Calculated properties

Q: What does DFT-PBE give for cubic CsOs₂S₆ (space group Fd3̄m, no. 227)?
A: The DOS within ~0.4 eV of EF is 0.994 states/eV per atom.

Q: What does PET-OMat-S (machine-learned potential) give for IrPdGeSi (space group Pm)?
A: The K0 is 159 GPa.

Q: What does DFT-PBEsol give for orthorhombic InCuO (space group Cmme, no. 67)?
A: The DOS within ~0.4 eV of EF is 0.179 states/eV per atom.

Task: estimate the DFT-r2SCAN result for rhombohedral YAlS₃ (space group R3̄c, no. 167) (remark: doubtful: it includes the strain energy of another functional's geometry).
Answer: ΔEf -1.68 eV/atom

Task: estimate the DFT (LDA) result for Hg2OI (space group C2/c) (+1.6% uniaxial strain along [100]).
Answer: ΔE vs. the undeformed cell 1.176 meV/atom and applied uniaxial stress (σ > 0 for tension) 0.999 GPa

Task: estimate the DFT (LDA) result for trigonal Ge₂BiGaS₅ (space group P3m1, no. 156) (remark: doubtful: it relaxed to a cell whose proportions differ from the given one's by over 8%).
Answer: DOS within ~0.2 eV of EF 0.307 states/eV per atom

Q: What does MACE-MPA-0 (machine-learned potential) give for tetragonal Mg₅ZnO₆ (space group P4/mmm, no. 123)?
A: The K0 is 152 GPa.

Q: What does DFT-PBE give for tetragonal Pb₂ZrTiO₆ (space group I4mm, no. 107) (+0.8% [001] uniaxial strain)?
A: The volume per atom is 14.2 Å^3/atom.

Q: What does DFT-PBEsol give for zincblende BaS?
A: The density ρ is 3.350 g/cm3, the average nearest-neighbor distance is 3.010 Å, the unit-cell parameter a is 6.951 Å and the minimum pair distance r_min around Ba sites is 3.010 Å.
Measurements on BaS (Fm-3m) find a density of 4.25 g/cm³ (given as specific gravity).

Q: What does WC give for rhombohedral Cu₂Sc₃GaO₈ (space group R3̄m, no. 166) (remark: doubtful)?
A: The DOS within ~0.4 eV of EF is 0.518 states/eV per atom and the spin polarization around the Fermi energy is -67.20 %.

Q: What does RPBE give for trigonal TiPtSSe₃ (space group P3m1, no. 156) (remark: doubtful: it includes the strain energy of another functional's geometry)?
A: The ΔEf is -0.64 eV/atom.

Q: What does DFT (LDA) give for orthorhombic Al₃B₅N₈ (space group Pmm2, no. 25)?
A: The conduction-band effective mass is 0.79 mₑ.

Task: estimate the r²SCAN+D3(BJ) result for Ga4TeSeS2 (space group P3m1) (remark: doubtful: it includes the strain energy of another functional's geometry).
Answer: ΔEf -0.62 eV/atom

Q: What does DFT-PBEsol give for monoclinic GeSn₂N₄ (space group Pm, no. 6) (remark: doubtful: the gap is so narrow that the bands may be inverted)?
A: The mh* (harmonic average over directions) is 2.660 mₑ.

Q: What does PBE+D3(BJ) give for InGaO3 (space group R-3) (-0.8% biaxial strain in the (0001) plane)?
A: The mh* (harmonic average over directions) is 1.615 mₑ.

Task: estimate the BKS (force field) result for monoclinic SiO₂ (space group C2/c, no. 15) (+0.8% [001] uniaxial strain) (remark: doubtful: it relaxed to a cell whose proportions differ from the given one's by over 8%).
Answer: volume per atom 13.3 Å^3/atom
In experiments on unstrained SiO2 (C2/c), the volume is 17.22 Å³/atom (diffraction).

Q: What does DFT-PBE give for orthorhombic Ag₂In (space group Pmm2, no. 25) (under biaxial strain of +2.4% in the (100) plane)?
A: The computed bandgap energy is 0.00 eV.

Q: What does DFT-PBE give for orthorhombic HfZrN₂ (space group Fdd2, no. 43) (remark: doubtful: it includes the strain energy of another functional's geometry)?
A: The total energy with respect to the P6̄m2-ordered phase is 0.745 meV/atom.

Task: estimate the rSCAN result for monoclinic ZrO₂.
Answer: computed Eg (direct) 4.130 eV
In the lab, ZrO2 (P21/c) shows a smallest direct gap of 5.3 eV (monoclinic, electron energy loss spectroscopy).

Task: estimate the DFT-r2SCAN result for CsHgNiF6 (space group Imma).
Answer: largest atomic spin magnetic moment 2.170 μB

Task: estimate the DFT-r2SCAN result for Ru (space group Fm-3m).
Answer: volume per atom 13.6 Å^3/atom
Experiment gives Ru (P63/mmc) a volume of 13.57 Å³/atom (diffraction).

Task: estimate the DFT (LDA) result for a nanosheet of Sb₆SSe₄Te₄ (remark: doubtful).
Answer: VBM depth below vacuum 5.59 eV

Q: What does DFT-PBEsol give for hexagonal InNbC₂ (space group P6₃mc, no. 186)?
A: The mh* (harmonic average over directions) is 0.650 mₑ.

Q: What does HSEsol give for a nanosheet of GeBi₂Se₂Te₂ (remark: doubtful)?
A: The VBM depth below vacuum is 6.32 eV.

Task: estimate the MACE-MPA-0 (machine-learned potential) result for rhombohedral PtPbSTe (space group R3m, no. 160).
Answer: K0 56 GPa

Task: estimate the DFT-PBE result for hexagonal Dy₃V₄Ni₉C₂ (space group P6/mmm, no. 191).
Answer: unit-cell parameter a 5.066 Å and c-axis lattice parameter 10.83 Å

Q: What does HSE06@PBE give for orthorhombic SnSi₄Ge₅ (space group Imm2, no. 44) (under biaxial strain of +2% in the (001) plane)?
A: The computed bandgap energy is 0.70 eV.

Q: What does DFT-PBE give for tetragonal IrCo₁₂Ga₂Sn (space group P4/mmm, no. 123)?
A: The largest atomic spin magnetic moment is 1.500 μB.

Task: estimate the PET-OMat-S (machine-learned potential) result for trigonal VNbCN (space group P3m1, no. 156).
Answer: ΔEf -0.71 eV/atom

Q: What does DFT-PBEsol give for triclinic MgZn₃O₄ (space group P1, no. 1) (Cm-type order, 42% pairs of dissimilar atoms)?
A: The unit-cell parameter a is 3.255 Å, the cell parameter along the b axis is 5.610 Å, the c-axis lattice parameter is 6.123 Å, the density ρ is 4.980 g/cm3 and the average nearest-neighbor distance is 1.969 Å.

Q: What does DFT-PBE give for orthorhombic TiSiO₄ (space group Cmmm, no. 65)?
A: The mh* (harmonic average over directions) is 1.866 mₑ.

Task: estimate the DFT-PBEsol result for hexagonal Au₄Ge₃Si₃ (space group P6̄m2, no. 187).
Answer: DOS within ~0.2 eV of EF 0.410 states/eV per atom